DFT results

DFT (PBE) run on cubic NaTl2YF6 (Fm-3m) finished: calculated density = 5.80 g/cm^3, ΔE vs. competing phases = 5 meV per atom, cohesive energy (E_coh) = 4.52 eV atom⁻¹
DFT (r2SCAN) run on Hf2NiS (P63/mmc) finished: net magnetization = 0.0 μ_B/atom
DFT (r2SCAN) run on trigonal GeSi2As (P-3m1) finished: ΔEf = 0.0 eV atom⁻¹
DFT (PBE) run on SiO2 (F-43m) finished: cell volume per atom = 25 Å3/atom; vs experiment: SiO2 (P3121): volume 12.56 Å³/atom (diffraction)
DFT (PBE) run on monoclinic Ni3Si2P2 (C2/m) finished: ΔEf = -0.4 eV atom⁻¹
DFT (r2SCAN) run on tetragonal double perovskite barium holmium tantalate finished: ΔEf = -3.5 eV atom⁻¹
DFT (r2SCAN) run on cubic ScIr4Zn3 (Im-3m) finished: net magnetization = 0.0 μ_B/atom
DFT (r2SCAN) run on inverse spinel nickel cobaltite (Imma) finished: calculated density = 6.19 g/cm^3, ΔE vs. competing phases = 15 meV per atom, cohesive energy (E_coh) = 4.92 eV atom⁻¹; vs experiment: NiCo2O4 (spinel, Fd-3m): density 5.99 g/cm³ (powder, theoretical (X-ray) density)
DFT (PBE) run on LiGaGe (F-43m) finished: cell volume per atom = 18 Å3/atom; vs experiment: LiGaGe (P63mc): volume 17.07 Å³/atom (diffraction)
DFT (r2SCAN) run on LiAgFeF6 (C2/c) finished: theoretical band gap Eg = 0.7 eV
r2SCAN+rVV10 run on orthorhombic NiNbTe2 (Pmna) finished: net magnetization = 0.0 μ_B/atom
DFT (PBE) run on tetragonal NpRh2Ge2 (I4/mmm) finished: ΔEf = -0.5 eV atom⁻¹
a test of r2SCAN+U+rVV10's magnetic order (no splitting calculated) run on orthorhombic MgFe2Br6 (Pnnm) finished: mean altermagnetic spin-splitting energy calculated with the HSE06 hybrid functional = 0.000 eV
DFT (PBE) run on monoclinic Li4V2O7 (C2/m) finished: cell volume per atom = 14 Å3/atom
DFT (r2SCAN) run on monoclinic NaMn2O4 (C2/c) finished: maximum local magnetic moment = 3.20 Bohr magnetons, μ_0M_s = 0.00 T, energy by which FM order is favored over the best competing order = -47 meV per magnetic atom
DFT (r2SCAN) run on orthorhombic CaAuSn (Imm2) finished: net magnetization = 0.0 μ_B/atom
r2SCAN+rVV10 run on monoclinic AgNiF4 (P2_1/c) finished: current spin polarization P (maximized over direction) = 0.0 %, maximum altermagnetic spin splitting = 0.00 eV, average altermagnetic (AM) splitting of opposite-spin bands = 0.000 eV, energy of the lowest non-altermagnetic order relative to the lowest altermagnetic order = -0.2 meV per magnetic atom
r2SCAN+rVV10 run on CdSnSb2 (Pmc21) finished: calculated density = 5.73 g/cm^3, ΔE vs. competing phases = 20 meV per atom, cohesive energy (E_coh) = 2.63 eV atom⁻¹, D(EF) = 0.01 per eV per atom
hybrid DFT (HSE06) run on cubic ZnIr2Te4 (Fd-3m) finished: theoretical band gap Eg = 1.1 eV
PBE linear response, Monte Carlo run on cubic triiron silicide (Pm-3m), transition: Curie finished: Curie temperature from linear-response exchange parameters = 779 K; vs experiment: Fe3Si (Fm-3m): Curie temperature 530 °C
DFT (r2SCAN) run on monoclinic KBaNbO4 (C2/m) finished: cell volume per atom = 18 Å3/atom
DFT (r2SCAN) run on cubic MgNi2Pb (Fm-3m) finished: net magnetization = 0.0 μ_B/atom
r2SCAN+rVV10 run on tetragonal Hg2SnSe4 (P-42m) finished: elastic shear modulus = 13.5 GPa, E = 35.9 GPa
r2SCAN+rVV10 run on cubic RbLuMgF6 (F-43m) finished: net magnetization = 0.0 μ_B/atom